Task: estimate the GGA-PBE result for tetragonal InAlSb₂ (#115) (+0.8% uniaxial strain along [001]).
Answer: lowest optical-branch frequency at the BZ center (negative for an imaginary mode) 52.61 cm^-1

Q: What does GGA-PBEsol give for orthorhombic TiTa (#65) (+3% biaxial strain in the (001) plane) (remark: without LO-TO splitting)?
A: The maximum zone-center phonon frequency (no LO-TO splitting) is 189 cm^-1.

Task: estimate the PBE+D3(BJ) result for tetragonal Na₂FCl (#123).
Answer: mean atomic volume 18.1 Å³/atom

Q: What does PBE+D3(BJ) give for 2H-SnS₂ (#164) (+1.8% shear strain between [1-100] and [0001]) (remark: without LO-TO splitting)?
A: The maximum zone-center phonon frequency (no LO-TO splitting) is 335 cm^-1.
In experiments on unstrained SnS2 (P-3m1), the highest zone-centre phonon is 339 cm⁻¹ (single crystal, room-temperature far-infrared reflectivity).

Task: estimate the RPBE result for cubic HfNiSi (#216).
Answer: mean atomic volume 16.5 Å³/atom

Task: estimate the PET-MAD-S 1.6 (machine-learned potential) result for diamond-cubic Ge (#227).
Answer: compression modulus 60 GPa
In the lab, Ge (Fd-3m) shows a bulk modulus of 77 GPa (experimental reference value).

Task: estimate the PET-OMat-S (machine-learned potential) result for trigonal SnSi₅C₆ (#156) (at 6 GPa).
Answer: mean atomic volume 11.1 Å³/atom

Q: What does PBE+U give for cubic Li₄FeF₇ (#216)?
A: The mean atomic volume is 12.3 Å³/atom.

Q: What does GGA-PBEsol give for trigonal TaHf₂C₃ (#164) (on the lattice of TaNb2C3)?
A: The ρλ product along [001] is 12.63 10⁻¹⁶ Ω m².

Q: What does SCAN give for monoclinic YScSi₂O₇ (#15) (C2 order with 33% unlike pairs)?
A: The calculated VBM–CBM gap is 5.10 eV.

Q: What does B3LYP give for SrAl2ZrO6 (R32)?
A: The calculated Eg (direct) is 5.472 eV.

Task: estimate the GGA-PBE result for hexagonal BaLa₂V₅ (#194).
Answer: largest single-site spin moment (m_max) 1.500 μB

Task: estimate the GGA-PBEsol result for monoclinic K₃TaNb₂O₉ (#8) (+2% biaxial strain in the (100) plane, other dimensions held).
Answer: mean NN distance 2.082 Å, minimum first-shell coordination distance d_min of O 1.896 Å and maximum distance from O to its first-shell neighbors 2.179 Å

Task: estimate the GGA-PBEsol result for cubic Be₄Te₃Se (#215).
Answer: E_f -0.43 eV/atom

Task: estimate the GGA-PBE result for Tb3Mn8In4 (P63mc).
Answer: mean atomic volume 19.1 Å³/atom

Q: What does rSCAN give for tetragonal Cs₃TaNb₂O₉ (#99)?
A: The CBM effective mass is 0.52 mₑ.

Q: What does GGA-PBE give for rhombohedral SrTiO₃ (#160) (+2.25% biaxial strain in the (11-20) plane, other dimensions held)?
A: The average in-plane normal stress (+ tensile, − compressive) is 5.761 GPa.

Q: What does HSE06+D3(BJ) give for antifluorite Li₂O (+1.2% biaxial strain in the (110) plane) (remark: doubtful: it includes the strain energy of another functional's geometry)?
A: The strain energy is 7.637 meV/atom.

Q: What does LDA give for orthorhombic Sc₇GaN₈ (#65)?
A: The E_f is -2.05 eV/atom.

Task: estimate the r²SCAN result for trigonal Ag₃In (#164) (-2.4% biaxial strain in the (0001) plane) (remark: without LO-TO splitting).
Answer: maximum zone-center phonon frequency (no LO-TO splitting) 160 cm^-1

Q: What does r²SCAN+D3(BJ) give for orthorhombic Ga₃PAs₂ (#44) (remark: doubtful: it includes the strain energy of another functional's geometry)?
A: The energy difference ΔE with respect to the Pmn21 ordered configuration is -1.020 meV/atom.

Task: estimate the GGA-PBE result for rock salt NaCl (#225).
Answer: mean atomic volume 23.1 Å³/atom
In the lab, it shows a volume of 22.19 Å³/atom (diffraction).

Task: estimate the GGA-PBEsol result for Cs2ZnSeSO6 (R3m).
Answer: lattice parameter along the a axis 5.528 Å, length of lattice vector c 21.00 Å, density 4.823 g cm⁻³ and mean NN distance 1.944 Å

Task: estimate the r²SCAN result for trigonal SbGa₂As₃ (#156).
Answer: electronic density of states near the Fermi level (within about 0.2 eV) 0.260 states/eV per atom

Q: What does HSE06@PBE give for ZnTe (F-43m)?
A: The calculated Eg (direct) is 1.920 eV.
When it is measured, the band gap is 2.26 eV.

Task: estimate the PET-MAD-S 1.6 (machine-learned potential) result for monoclinic MgSnGe₂N₄ (#8).
Answer: E_f -0.18 eV/atom

Task: estimate the GGA-PBE result for trigonal Hf₁₀MnSn₇ (#162).
Answer: calculated gap between occupied and unoccupied bands at the sampled k-points (may overestimate the band gap, reported as 0 below 0.1 eV) 0.00 eV

Task: estimate the GGA-PBEsol result for rhombohedral Sc₂FeBiO₆ (#146).
Answer: largest single-site spin moment (m_max) 4.132 μB

Task: estimate the GGA-PBE result for monoclinic Ga₃Al₃As₅Sb (#8) (+2% biaxial strain in the (001) plane).
Answer: mean atomic volume 25.5 Å³/atom

Q: What does PBE+D3(BJ) give for CdInAlO4 (R3m) (on the lattice of MgInAlO4)?
A: The calculated Eg (direct) is 1.610 eV.

Q: What does GGA-PBE give for orthorhombic V₃Mn (#65) (+2.4% uniaxial strain along [001])?
A: The calculated VBM–CBM gap is 0.00 eV.

Q: What does AM05 give for Ni6MgAlC2 (P4/mmm) (at 15 GPa)?
A: The mean atomic volume is 9.9 Å³/atom.